DFT results

crystal	symmetry	functional	remark	result	expt.
Ti₄FeS₈	C2/m, no. 12	r²SCAN	-	maximum local magnetic moment 3.16 μ_B; saturation magnetisation μ_0M_s 0.12 T; absolute value of the spin polarization at E_F 54 %; magnetic energy difference ΔE = E_other − E_FM (lowest-energy other order) 6 meV per magnetic atom	-
MnLaSi	P4/nmm, no. 129	r²SCAN	-	maximum local magnetic moment 3.64 μ_B; magnetic energy difference ΔE = E_other − E_FM (lowest-energy other order) -146 meV per magnetic atom	ordered moment = 3.27 μB (powder, for Mn, 1.4 K, neutron diffraction)
SrCo₂As₂O₈	P1̄, no. 2	r2SCAN+U	-	maximum local magnetic moment 2.58 μ_B; saturation magnetisation μ_0M_s 0.00 T; magnetic energy difference ΔE = E_other − E_FM (lowest-energy other order) -5 meV per magnetic atom	-
Rb16Fe15PdF48	Fmmm	r2SCAN+U	-	maximum local magnetic moment 3.44 μ_B; saturation magnetisation μ_0M_s 0.02 T	-
CrGaSbO₆	P4₂nm, no. 102	r2SCAN+U	the magnetic order is undecided	maximum local magnetic moment 1.75 μ_B; saturation magnetisation μ_0M_s 0.00 T; magnetic energy difference ΔE = E_other − E_FM (lowest-energy other order) 0.0 meV per magnetic atom	-
Ir₂V	P4/mmm, no. 123	r²SCAN	-	maximum local magnetic moment 0.57 μ_B; saturation magnetisation μ_0M_s 0.00 T; absolute value of the spin polarization at E_F 0.00 %; magnetic energy difference ΔE = E_other − E_FM (lowest-energy other order) -5 meV per magnetic atom	-
ReTi₁₆Pb₁₅O₄₈	Cm, no. 8	r²SCAN	the magnetic order is undecided	maximum local magnetic moment 1.81 μ_B; saturation magnetisation μ_0M_s 0.00 T; absolute value of the spin polarization at E_F 0.00 %; magnetic energy difference ΔE = E_other − E_FM (lowest-energy other order) -2 meV per magnetic atom	-
ErSm₂Si₂	P4/mbm, no. 127	r²SCAN	4f moments left out; the magnetic order is undecided	maximum local magnetic moment 0.08 μ_B; saturation magnetisation μ_0M_s 0.05 T; absolute value of the spin polarization at E_F 2 %; magnetic energy difference ΔE = E_other − E_FM (lowest-energy other order) 1 meV per magnetic atom	-